DFT results

## Ag1 Br4 Cu3 (space group P-43m, No. 215)
DFT (PBEsol) results
volume: 23.4 Å³/atom

## In1 S1 Te1 Y1 (space group R3m, No. 160)
N12-SX results
volume: 31.1 Å³/atom

## In2Al2NSb3 (space group P-4m2)
DFT (PBEsol) results
volume: 26.2 Å³/atom

## Cu (space group Fm-3m)
GFN1-xTB (tight binding) results
volume: 14.0 Å³/atom
experiment: volume = 11.81 Å³/atom (diffraction)

## ordered AgInSe1.5Te0.5 (space group C2, No. 5)
HSE06 hybrid DFT results
volume: 29.7 Å³/atom

## Freon 12 (space group Fdd2, No. 43), under 3 GPa pressure
HSE06+D3(BJ) results
volume: 16.4 Å³/atom

## galena (PbS) (space group Fm-3m)
SCAN+rVV10 results
volume: 26.1 Å³/atom
experiment: volume = 26.06 Å³/atom (250 K, diffraction)

## Sr2CoZnO2Se2 (space group P3m1)
CHGNet 0.3.0+D3(BJ) (machine-learned potential) results
remark: not the ground state
volume: 20.1 Å³/atom

## Ga1 Hf2 Sb3 (space group P-4m2, No. 115), under 6 GPa pressure
TPSS results
volume: 20.8 Å³/atom

## TaRu5Al4 (space group P4/mmm)
r2SCAN meta-GGA results
volume: 13.8 Å³/atom

## Cd1 Pb1 Se2 (space group P4/mmm, No. 123)
SevenNet-0 (machine-learned potential) results
volume: 27.0 Å³/atom

## In1 Nb6 Sn1 (space group Pm-3, No. 200), under uniaxial strain of -1% in the [001] direction
PET-MAD-S 1.6 (machine-learned potential) results
volume: 18.7 Å³/atom

## C2 Ti1 V2 (space group C2/m, No. 12)
HSE06 hybrid DFT results
volume: 10.8 Å³/atom

## B1 Ba1 O3 (space group P1, No. 1)
HISS results
volume: 15.7 Å³/atom

## C1 Hf1 N1 Ti2 (space group Imm2, No. 44)
r2SCAN meta-GGA results
volume: 12.7 Å³/atom

## half-Heusler MgPtSb, biaxial ε_∥ = -0.5%, (110) plane
HSE06 hybrid DFT results
volume: 20.5 Å³/atom